compound	symmetry	case	method	V/N [Å^3/atom]	observed
tetragonal SiGe4C3	I-42m	+4.5% biaxial strain in the (100) plane	rSCAN	14.9	-
ZnS	P3m1	at 6 GPa	MACE-MPA-0 (machine-learned potential)	18.8	ZnS (8-layer polytype, P63mc) at ambient pressure: volume 19.71 Å³/atom (diffraction)
monoclinic Mg2Cu3ZnO6	Pm	-	r²SCAN+rVV10	9.7	-
monoclinic V2W2C3	C2/m	-	r2SCAN	10.6	-